{"compound": "WRhCu4", "space_group": "F-43m, no. 216", "method": "SCAN", "mean atomic volume [Å³ per atom]": 12.2}
{"compound": "TiTa2Nb3", "space_group": "P4/mmm, no. 123", "method": "DFT-HSE06", "mean atomic volume [Å³ per atom]": 17.8}
{"compound": "TiAl3", "space_group": "Pm-3m, no. 221", "system": "at a pressure of 12 GPa", "method": "EAM (force field)", "mean atomic volume [Å³ per atom]": 15.2}
{"compound": "Sb4Se3", "space_group": "Pnma, no. 62", "method": "r2SCAN+D3(BJ)", "mean atomic volume [Å³ per atom]": 32.9}
{"compound": "W2CoRu5", "space_group": "I4/mmm, no. 139", "method": "PET-OMat-S (machine-learned potential)", "mean atomic volume [Å³ per atom]": 14.0}
{"compound": "TiAg3", "space_group": "P63/mmc", "method": "DFT-HSE06", "remark": "doubtful", "mean atomic volume [Å³ per atom]": 17.7}
{"compound": "NbVB2", "space_group": "Pmc21, no. 26", "method": "DFT (LDA)", "mean atomic volume [Å³ per atom]": 10.0}
{"compound": "InAl3N2P2", "space_group": "P3m1", "method": "DFT (LDA)", "mean atomic volume [Å³ per atom]": 15.7}
{"compound": "Sr2NiCuSb2", "space_group": "P-6m2", "system": "-1.2% biaxial strain in the (0001) plane", "method": "DFT-r2SCAN", "mean atomic volume [Å³ per atom]": 25.3}
{"compound": "TiNiCuAl", "space_group": "F-43m, no. 216", "system": "+1% (001) biaxial strain", "method": "DFT-HSE06", "mean atomic volume [Å³ per atom]": 13.0}
{"compound": "NbCu2", "space_group": "I4/mmm, no. 139", "method": "DFT-HSE06", "mean atomic volume [Å³ per atom]": 13.9}
{"compound": "HInO2", "space_group": "R3m, no. 160", "method": "DFT-PBEsol", "mean atomic volume [Å³ per atom]": 10.8, "lab value": "HInO2 (Pmn21): volume 9.80 Å³/atom (diffraction)"}
{"compound": "Cu4AlGaS6", "space_group": "Cm", "system": "-1.2% biaxial strain in the (001) plane", "method": "r2SCAN+D4", "mean atomic volume [Å³ per atom]": 17.7}
{"compound": "ScTlGeF6", "space_group": "P312, no. 149", "method": "DFT-r2SCAN", "mean atomic volume [Å³ per atom]": 18.6}
{"compound": "MgZn5S4Se2", "space_group": "P3m1, no. 156", "system": "+2% (0001) biaxial strain", "method": "DFT-PBEsol", "mean atomic volume [Å³ per atom]": 21.3}
{"compound": "ordered Sn0.5Si0.5Se2", "space_group": "I-4, no. 82", "method": "rev-vdW-DF2", "mean atomic volume [Å³ per atom]": 28.7}
{"compound": "HfTiSe2Te2", "space_group": "Pm, no. 6", "method": "BEEF-vdW", "mean atomic volume [Å³ per atom]": 28.2}
{"compound": "Ti3Nb", "space_group": "Cmcm", "method": "PET-OMAD-S (machine-learned potential)", "mean atomic volume [Å³ per atom]": 16.8}
{"compound": "CsLiMgTe2", "space_group": "I-4m2", "method": "SCAN+rVV10", "mean atomic volume [Å³ per atom]": 33.3}
{"compound": "InAl3PSb3", "space_group": "R3m, no. 160", "system": "-1% [11-20] uniaxial strain", "method": "PET-OMAD-S+D3(BJ) (machine-learned potential)", "mean atomic volume [Å³ per atom]": 27.1}
{"compound": "Pt2CuAl", "space_group": "Pmmm, no. 47", "method": "DFT-HSE06", "mean atomic volume [Å³ per atom]": 13.8}
{"compound": "Sr4RuN4", "space_group": "C2/c", "method": "DFT-PBEsol", "mean atomic volume [Å³ per atom]": 18.1}
{"compound": "PtAu", "space_group": "P-3m1", "method": "EAM (force field)", "mean atomic volume [Å³ per atom]": 16.2}
{"compound": "Cs2ScAlTe4", "space_group": "C2, no. 5", "system": "+1% (001) biaxial strain", "method": "DFT-r2SCAN", "mean atomic volume [Å³ per atom]": 44.6}